Calculated properties

When Rb$_{2}$PoBr$_{6}$ in Fm-3m, no. 225 (compare: elements) is calculated with RPBE, the volume calculated with the RPBE functional is 44.95 Å³ per atom and the RPBE formation energy is -1.125 eV per atom.
When LiGaS2 in P3121 is calculated with vdW-DF3-opt2, the total magnetic moment per atom is 0.0 μB/atom.
When FeCo$_{2}$SbO$_{6}$ in R3, no. 146 is calculated with r²SCAN+U, the calculated lowest direct bandgap is 2.00 eV.
When La$_{2}$CaTe$_{4}$ in R-3m, no. 166 is calculated with PBE, the calculated energy gap is 1.4 eV.
We ran PBEsol on BiHgCs$_{6}$F$_{2}$ in Fm-3m, no. 225 and found that its highest magnetic moment on any atom is 0.15 μB, its J$_{s}$ is 0.01 T, its absolute value of the spin polarization at E$_{F}$ is 5 % and its ferromagnetic stabilization energy relative to the lowest competing magnetic order is 8 meV per magnetic atom.
When PbCs$_{3}$O$_{3}$I in P6$_{3}$/m, no. 176 is calculated with r2SCAN, the total magnetic moment per atom is 0.0 μB/atom.
When MnCr2O6 in P-31m is calculated with r²SCAN+U, the total magnetic moment per atom is 0.8 μB/atom.
In the lab, MgF2 (P42/mnm) shows a band gap of 12.0 eV. We ran PBE on rutile MgF$_{2}$ in P4$_{2}$/mnm, no. 136 and found that its calculated energy gap is 6.8 eV.
When CoBiO3 (P4mm) is measured, the band gap is 1.7 eV (tetragonal perovskite, powder, soft X-ray emission and absorption). When tetragonal perovskite CoBiO$_{3}$ is calculated with HSE06, the calculated energy gap is 3.0 eV.
We ran r²SCAN+U on MnGeO$_{4}$H$_{2}$ in Fdd2, no. 43 and found that its calculated energy gap is 1.2 eV.
When Gd2UO4N in R3m is calculated with r2SCAN, the density ρ is 9.52 g/cm^3, the formation energy with respect to competing phases is 58 meV atom⁻¹ and the cohesive energy of the solid is 6.96 eV per atom.
When ZnEuPF in P4/nmm, no. 129 is calculated with r2SCAN, the bulk modulus K is 67 GPa.
When CrFe$_{2}$Li$_{3}$O$_{6}$ in C2/m, no. 12 is calculated with r²SCAN+U, the volume per atom is 9 Å³ per atom.
We ran r²SCAN+rVV10 on PdK$_{4}$TeSe$_{4}$ in Pmmm, no. 47 and found that its calculated energy gap is 0.5 eV.
We ran HSE06 on AgKI$_{2}$ in Pna2$_{1}$, no. 33 and found that its calculated energy gap is 3.6 eV.
We ran r2SCAN on CaMg2TeO6 in P-1 and found that its density ρ is 4.27 g/cm^3, its formation energy with respect to competing phases is 45 meV atom⁻¹ and its cohesive energy of the solid is 4.88 eV per atom.
When Co6PtGe in Pmm2 is calculated with PBE, the volume per atom is 12 Å³ per atom.
Measurements on VLiO2 (R-3m) find a density of 4.4 g/cm³. We ran r²SCAN+U on VLiO$_{2}$ in Cm, no. 8 (spin-unpolarized) and found that its density ρ is 4.44 g/cm^3.
When Sb2O3 (Fd-3m) is measured, the formation enthalpy is -166.6 kcal/mol, or -1.445 eV/atom (II, octahedral, 298 K). We ran r2SCAN on Sb2O3 in Fd-3m and found that its formation energy is -1.4 eV per atom.
We ran r²SCAN+D3 on NbNS in Pmmn, no. 59 and found that its calculated lowest direct bandgap is 0.63 eV.
We ran r²SCAN+rVV10 on Bi$_{4}$Cd$_{3}$K$_{2}$ in Cmce, no. 64 and found that its formation energy is -0.2 eV per atom.
We ran PBE on PbI$_{2}$ in P4/mmm, no. 123 and found that its total magnetic moment per atom is 0.0 μB/atom.
We ran r2SCAN on AlSiO$_{6}$P in I222, no. 23 and found that its total magnetic moment per atom is 0.0 μB/atom.
We ran r²SCANh on TiPb$_{2}$TeO$_{6}$ in P4mm, no. 99 and found that its formation energy is -1.8 eV per atom.